According to PET-OMat-S (machine-learned potential), wurtzite CdTe [P6_3mc, no. 186] (applied [11-20]–[1-100] shear of +1.2%) has a strain energy E_s of 0.194 meV/atom and a shear stress component of 0.144 GPa.
At the DFT (PBEsol) level, Au1 Co1 Mg1 Ta1 [P4mm, no. 99] shows an average DOS within approximately ±0.2 eV of the Fermi level of 0.777 states/eV per atom and an average electron speed at the Fermi level of 3.343 10⁵ m/s.
According to DD-RSH-CAM, Br6 Ca1 Li2 Mg1 [R3, no. 146] (keeping the Li2CaMgCl6 lattice) has a calculated E_g (direct) of 7.423 eV.
According to DFT (PBEsol), Fe1 In4 Mn4 Ni4 Ru3 [P-43m, no. 215] has an average volume per atom of 13.8 Å³ per atom.
At the r2SCAN meta-GGA level, Ag3 Mg4 [I4/mmm, no. 139] shows an average DOS within approximately ±0.2 eV of the Fermi level of 0.260 states/eV per atom.
At the HSE06 hybrid DFT level, Pt3 V1 [Pmmn, no. 59] shows a formation energy from the elements of -0.53 eV/atom. Experiment gives Pt3 V1 (I4/mmm) a formation enthalpy of -110 kJ/mol, or -0.284 eV/atom (direct synthesis calorimetry at 1473 K).
According to r2SCAN meta-GGA, Hf1 N4 Ti2 V1 [R3m, no. 160] ((0001) plane strained biaxially by +1.5%) has an average DOS within approximately ±0.2 eV of the Fermi level of 0.501 states/eV per atom, a strain energy E_s of 7.017 meV/atom and a mean in-plane normal stress in the tension-positive convention of 7.823 GPa.
At the OFR2 level, CrPd2Ag [P4/mmm] shows an average DOS within approximately ±0.2 eV of the Fermi level of 0.701 states/eV per atom, an average electron speed at the Fermi level of 3.719 10⁵ m/s, a DOS spin polarization near E_F of 64.39 % and a largest local spin magnetic moment μ_spin of 3.420 μB.
According to r2SCAN+D3(BJ), ordered Zr0.25Ti0.75Se3 [Cm, no. 8] (ε_[100] = -0.5%, uniaxial) has an average volume per atom of 22.1 Å³ per atom.
According to DFT (PBEsol), Ag3Hg [Pm-3m] has an average volume per atom of 17.6 Å³ per atom.
According to r2SCAN meta-GGA, Al1 Ge1 Pt1 Y1 [Cmcm, no. 63] (-4.5% biaxial (001) strain at constant perpendicular cell length) has a mean nearest-neighbour distance of 2.546 angstrom, a shortest Ge–neighbor distance in the first coordination shell of 2.368 angstrom and a d_max from Ge to its first coordination shell of 2.397 angstrom.
At the DFT (PBEsol) level, Bi1 C3 Lu1 N6 [R3, no. 146] shows an average volume per atom of 16.3 Å³ per atom.
According to HSE06 hybrid DFT, Mo4 S1 Se9 Ti1 [P3m1, no. 156] (remark: doubtful: it includes the strain energy of another functional's geometry) has a formation energy from the elements of -0.58 eV/atom.
According to r2SCAN meta-GGA, Sc2HfO [P63/mmc] has an average volume per atom of 17.2 Å³ per atom.
At the DFT (PBEsol) level, Cu1 Pt1 [Pm-3m, no. 221] shows an average DOS within approximately ±0.2 eV of the Fermi level of 1.250 states/eV per atom and an average electron speed at the Fermi level of 2.919 10⁵ m/s.
At the DFT-LDA level, Ba2ZrPdO6 [Fm-3m] shows an average volume per atom of 13.2 Å³ per atom.